With r2SCAN+rVV10, we obtain for orthorhombic NiPSe in Pmn2_1 a D(E) averaged from about 0.2 eV below to about 0.2 eV above EF of 0.548 states/eV per atom.

With rSCAN, we obtain for trigonal Ni2Ga2Al in P-3m1 a D(E) averaged from about 0.2 eV below to about 0.2 eV above EF of 0.244 states/eV per atom.

With HSE06+D3(BJ), we obtain for HfZrSe2Te2 in P-3m1 (-0.5% biaxial strain in the (0001) plane) a D(E) averaged from about 0.2 eV below to about 0.2 eV above EF of 0.180 states/eV per atom, an energy difference ΔE with respect to the unstrained lattice of 0.436 meV atom⁻¹ and a mean in-plane stress (negative in compression) of -0.632 GPa.

With PBEsol+SOC, we obtain for tetragonal LaMnSi in P4/nmm (in the unit cell of LaMnGe) a D(E) averaged from about 0.2 eV below to about 0.2 eV above EF of 0.931 states/eV per atom, a max. atomic spin moment ms of 1.756 μ_B and a largest magnitude of the atomic orbital moment μL of 0.019 μ_B. Experimentally, unstrained LaMnSi (P4/nmm) has an ordered moment of 3.27 μB (powder, for Mn, 1.4 K, neutron diffraction).

Calculations on In5N3P2 in R3m with PBEsol yield a D(E) averaged from about 0.2 eV below to about 0.2 eV above EF of 0.071 states/eV per atom.

With HSE06, we obtain for tetragonal TaNbAu in P4/nmm (in the unit cell of TaNbPd) a D(E) averaged from about 0.2 eV below to about 0.2 eV above EF of 0.520 states/eV per atom.

With HSE03, we obtain for rhombohedral NiAgCu3 in R3m a D(E) averaged from about 0.2 eV below to about 0.2 eV above EF of 0.264 states/eV per atom, a spin polarization ratio near the Fermi energy of -11.96 % and a max. atomic spin moment ms of 1.158 μ_B.

Calculations on cubic CeAu2Cd in Fm-3m with r²SCAN yield a D(E) averaged from about 0.2 eV below to about 0.2 eV above EF of 2.186 states/eV per atom, a Fermi-surface average of vF of 1.885 10⁵ m/s, a spin polarization ratio near the Fermi energy of 62.64 % and a max. atomic spin moment ms of 0.642 μ_B.